First-principles data

According to PET-OMAD-S+D3(BJ) (machine-learned potential), HfGeSi₂O₈ (space group Pm) has a G_Hill of 152.5 GPa and a Young's modulus (Voigt–Reuss–Hill average) of 382.9 GPa. At the PET-OMAD-S (machine-learned potential) level, HfNb3Si2C6 (space group P3m1) shows a G_Hill of 60.12 GPa, a Young's modulus (Voigt–Reuss–Hill average) of 163.1 GPa, a C11 of 294.1 GPa, a C12 of 128.1 GPa, a C13 of 126.5 GPa and a C33 of 355.4 GPa. At the PBE+D3(BJ) level, w-BN (space group P63mc) shows a G_Hill of 393.3 GPa, a Young's modulus (Voigt–Reuss–Hill average) of 879.2 GPa, a C11 of 952.5 GPa, a C12 of 134.6 GPa and a C13 of 56.51 GPa. When BN (cubic, F-43m) is measured, the shear modulus is 405 GPa (polycrystal, 298 K). When BN (h-BN, P63/mmc) is measured, the Young's modulus is 84 GPa (ceramic, 298 K). At the PBE+D3 level, InTe (space group R3m) shows a G_Hill of 12.16 GPa, a Young's modulus (Voigt–Reuss–Hill average) of 30.82 GPa, an energy relative to the P63/mmc phase of -2.09 meV per atom and a VRH Poisson's ratio of 0.267. According to MACE-MPA-0 (machine-learned potential), cubic perovskite BaZrO₃ (P4mm symmetry prior to optimization) has a G_Hill of 85.48 GPa, a Young's modulus (Voigt–Reuss–Hill average) of 215.4 GPa, a C11 of 285.2 GPa, a C12 of 81.89 GPa, a C44 of 76.12 GPa and an energy relative to the Pm-3m phase of 0.00 meV per atom. Measurements on BaZrO3 (Pm-3m) find a shear modulus of 97.2 GPa (polycrystal, 96% dense, 298 K) and a Young's modulus of 240.5 GPa (polycrystal, 96% dense, 298 K). According to PET-MAD-S 1.6+D3(BJ) (machine-learned potential), AgPO₃ (space group Fd-3m) has a G_Hill of 100.7 GPa, a Young's modulus (Voigt–Reuss–Hill average) of 263.1 GPa, a C11 of 329.5 GPa, a C12 of 175.0 GPa, a C44 of 120.2 GPa and a VRH Poisson's ratio of 0.306. At the MACE-MPA-0+D3(BJ) (machine-learned potential) level, CuNbO₃ (space group Cc) shows a G_Hill of 39.77 GPa, a Young's modulus (Voigt–Reuss–Hill average) of 110.5 GPa, an energy relative to the R-3c phase of -1.77 meV per atom, a VRH Poisson's ratio of 0.389, a longitudinal acoustic velocity (polycrystalline average) of 6.043 km/s and a polycrystalline transverse sound velocity of 2.579 km/s. According to MACE-MPA-0+D3(BJ) (machine-learned potential), In₈Se₇S (space group Cm) has a G_Hill of 14.63 GPa, a Young's modulus (Voigt–Reuss–Hill average) of 37.11 GPa and a VRH Poisson's ratio of 0.268. At the SevenNet-0 (machine-learned potential) level, Pt₂Ni₂GeSi₃ (space group Pm) shows a G_Hill of 37.43 GPa and a Young's modulus (Voigt–Reuss–Hill average) of 104.4 GPa. According to MACE-MPA-0 (machine-learned potential), BaTaO₃ (space group Pm-3m) has a G_Hill of 72.08 GPa, a Young's modulus (Voigt–Reuss–Hill average) of 188.4 GPa, a C11 of 297.0 GPa, a C12 of 95.17 GPa, a C44 of 57.40 GPa and a VRH Poisson's ratio of 0.307. At the PET-OMAD-S (machine-learned potential) level, Pb2CdSeTe2 (space group P3m1) (at 3 GPa) shows a G_Hill of 24.55 GPa, a Young's modulus (Voigt–Reuss–Hill average) of 64.98 GPa, a C11 of 87.60 GPa, a C12 of 41.90 GPa, a C13 of 51.20 GPa and a C33 of 88.26 GPa. According to PET-OMAD-S+D3(BJ) (machine-learned potential), rhombohedral LaOF (space group R-3m) has a G_Hill of 84.90 GPa, a Young's modulus (Voigt–Reuss–Hill average) of 205.8 GPa, a C11 of 262.6 GPa, a C12 of 4.87 GPa, a C13 of 87.53 GPa and a C33 of 188.5 GPa.